Simulation summary

According to r²SCAN, Ti6C5 (space group C2/m) has a bulk modulus K of 215 GPa.
At the r2SCAN+U level, Na2O (space group No. 225) (ISPIN = 1) shows a bulk modulus K of 53 GPa. As measured, Na2O (Fm-3m) has a bulk modulus of 55.6 GPa (synchrotron powder X-ray diffraction in a diamond anvil cell).
At the r2SCAN+rVV10 level, Ba4SnS5 (space group R-3m) shows a bulk modulus K of 49 GPa.
At the r²SCAN level, the (001) surface of MnGa2 (space group P4/mmm) shows a vacuum work function of 4.5 eV.
According to a test of r2SCAN+U's magnetic order (no splitting calculated), ScTiO3 (space group R-3) (remark: not an altermagnet) has an average altermagnetic spin splitting (HSE06) of 0.000 eV.
According to G0W0 from HSE06, BaI6Pt (space group No. 148) has a smallest direct quasiparticle gap from G0W0 on top of HSE06 of 2.65 eV and a difference between the lowest direct and fundamental band gaps (E_dir − E_g) from G₀W₀ on top of HSE06 of 0.11 eV.
According to r²SCAN, dmitryivanovite (Al2CaO4) has a ΔH_f of -3.3 eV/atom. When it is measured, the formation enthalpy is -560 kcal/mol (298 K).
At the r²SCAN level, Ca3LiO6Os (space group No. 167) shows a largest atomic magnetic moment of 1.31 μ_B, a magnetisation μ_0M of 0.00 T and an energy advantage of parallel spin alignment over the best alternative arrangement of -50 meV per magnetic atom. Measurements on it find an ordered moment of 2.2 μB (for Os, neutron powder diffraction).
At the r²SCAN level, Al2CeCu4 (space group No. 139) shows a shear modulus G of 54 GPa and a Young's modulus (Y) of 139 GPa.
At the r2SCANh level, CaO6PbZr2 (space group No. 1) shows a calculated bandgap of 4.4 eV.
According to r2SCAN+rVV10, Mg2P2Se6 (space group No. 148) has a net spin moment of 0.0 μB per atom.
According to r²SCAN, B3CoMn (space group No. 63) has a density ρ of 6.31 g/cm³, an energy relative to competing phases of 28 meV/atom, a crystal binding energy relative to isolated atoms of 5.60 eV/atom and a DOS(E_F) of 0.30 per eV per atom.
At the r2SCAN+DMFT at 600 K with a fixed double counting, paramagnetic level, Ba2NiZn (space group No. 160) (double counting: fixed, bands: r2scan, kelvin: 600) shows a DMFT gap in the paramagnetic phase of 0.0 eV, a m*/m_band (DMFT) of 1.00 and a largest screened local moment along one axis from paramagnetic DMFT of 0.00 μ_B.
According to r²SCAN, InS (space group No. 58) has a bulk modulus K of 27 GPa.
At the HSE level, BrNa (space group No. 194) shows a calculated bandgap of 5.2 eV. Experimentally, BrNa (NaCl structure, Fm-3m) has a band gap of 7.5 eV.
According to derived from r2SCAN and from the RPA on formation and cohesion (on r2SCAN's orbitals), OSbSc2 (space group No. 59) has an abs(ΔE_f(RPA) − ΔE_f(DFT)) of 0.06 eV/atom.